First-principles data

Crystal	Space group	Case	lab value	Method	Remark	Result
H2ZnO2	P-3m1	two-dimensional crystal, 2 layers thick	-	PET-MAD-S 1.6+D3(BJ) (machine-learned potential)	-	cleavage energy 0.62 J/m2
Cu2Ni2Co	I4/mmm	-	-	PBEsol	-	volume 10.8 Å³/atom
fluorite-type CoSi2	Fm-3m	(111) facet, t_film = 9.3 Å	CoSi2 (Fm-3m): work function 4.62 eV (polycrystal)	vdW-DF	-	work function 5.15 eV
SrAuSi3	I4mm	As substituting for Si (5-fold site), 1 in 15	-	PBEsol	-	density of states within about 0.4 eV of the Fermi level 0.267 states/eV per atom
InN	F-43m	(110) surface, 14.1 Å film	InN (P63mc): electron affinity 5.8 eV	LDA	-	electron affinity 5.21 eV
TiSiO4	P2/c	N substituting for O (next to 2 Si and 1 Ti), 4.17% N	-	PBEsol	-	lattice constant a 5.140 Å; lattice constant b 5.146 Å; lattice constant c 5.235 Å; mean distance from the doped site to its 3 nearest neighbours 1.916 Å; change in volume per atom 1.426 %
ordered Si0.5Ge0.5	R-3m	-	-	LDA	-	calculated smallest direct gap 0.348 eV
ordered Sn1.5Si1.5N4	Pm	neutral Xe_i, 28 atoms per supercell, pure elements as reference	-	r2SCAN	-	formation energy 4.17 eV
ordered PdGe0.5Si0.5	P4mm	-	-	PBE	-	density of states within about 0.4 eV of the Fermi level 0.248 states/eV per atom
zinc-blende CdS	-	-	volume 24.81 Å³/atom (diffraction)	PBEsol	-	volume 24.8 Å³/atom
B27 TiSi	-	(100) facet, t_film = 13.1 Å	-	r²SCAN+rVV10	-	density of states within about 0.2 eV of the Fermi level 0.472 states/eV per atom
ordered In0.5Ga0.5Se	-	two-dimensional crystal	-	PBE+D3(BJ)	doubtful	electron affinity 4.34 eV
ordered CuIn0.5Al0.5O2	C2/m	Cl_O (next to 1 Al, 1 Cu and 2 In), doped with 12.5% chlorine	-	PBEsol	-	lattice constant a 11.66 Å; lattice constant b 2.976 Å; lattice constant c 5.776 Å; mean distance from the doped site to its 4 nearest neighbours 2.530 Å; change in volume per atom 5.628 %
ordered PtPdGe0.5Si1.5	Pm	-	-	r2SCAN	-	density of states within about 0.4 eV of the Fermi level 0.256 states/eV per atom
MgSiO3	C2/m	(100) surface, 18.8 Å film	-	HSE06@PBE	-	ionization potential 9.09 eV
Ru2Ir5Co5	P3m1	Pt substituting for Ru (next to 6 Co and 6 Ru), 16.7% Pt	-	PBEsol	-	lattice constant a 2.659 Å; lattice constant c 24.84 Å; mean distance from the doped site to its 12 nearest neighbours 2.615 Å; change in volume per atom 0.650 %